Simulation summary

* KSbS2 (C2/c, no. 15): r2SCAN meta-GGA static permittivity 16.1
* ordered Sn0.75Si0.25C (P-43m, no. 215): DFT (PBE) static permittivity 13.5
* Cs2PtF6 (Fm-3m, no. 225): r2SCAN meta-GGA static permittivity 4.9
* BaCl2 (Pnma, no. 62): r2SCAN meta-GGA static permittivity 9.8; vs observed: static permittivity = 11.4 (293 K, anhydrous, at 60 MHz)
* ScBiAl2O6 (R3, no. 146): DFT (PBEsol) static permittivity 27.9
* AlGaO3 (R-3, no. 148): DFT (PBEsol) static permittivity 12.4
* hexagonal GeO2: DFT (PBEsol) static permittivity 6.4; vs observed: GeO2 (P42/mnm): static permittivity = 14.5 (single crystal, in the basal plane, infrared reflectance)
* In2Al2P3As (Pmm2, no. 25): DFT (PBE) (remark: doubtful) static permittivity 12.7
* CeSnO4 (I41/amd): DFT (PBE) static permittivity 37.6
* 2H-ZnS: DFT (PBEsol) static permittivity 8.8; vs observed: ZnS (F-43m): static permittivity = 8 (polycrystal, hot-pressed, at 8.5-12 GHz)
* Mg2CdZnO4 (P3m1, no. 156): DFT (PBE) (remark: doubtful) static permittivity 8.4
* rock-salt AgCl (Fm-3m): DFT (PBE) static permittivity 15.4; vs observed: static permittivity = 11.2 (293 K, at 10 kHz)
* rhombohedral LaAlO3 (R-3c): DFT (PBE) static permittivity 29.4; vs observed: static permittivity = 23 (perovskite)
* Li8PNH2 (I-4, no. 82): DFT (PBEsol) static permittivity 26.3
* Mg2ClBr3 (P2/m): PBE+D3(BJ) static permittivity 6.0
* MgGa2SnN4 (Pm, no. 6): DFT (PBEsol) (remark: doubtful) static permittivity 11.3
* InGaAl2N4 (Pm, no. 6): DFT (PBE) static permittivity 10.5
* KAgAlF5 (Pmmm, no. 47): DFT (PBEsol) static permittivity 9.0
* Sb2SSeTe (R3m, no. 160): PBE+D3(BJ) (remark: doubtful) static permittivity 120.5
* ordered NaBr0.5Cl0.5 (P4/mmm, no. 123): DFT (PBE) static permittivity 8.1
* Ga3Al4P2As5 (Cm, no. 8): DFT (PBEsol) static permittivity 12.6
* Ga3Al2BP6 (Cm): DFT (PBE) static permittivity 11.8
* ordered Sc0.5Al0.5N (Cm, no. 8): DFT (PBEsol) static permittivity 11.2
* Cu4OSe (P-43m, no. 215): DFT (PBEsol) (remark: doubtful) static permittivity 9.3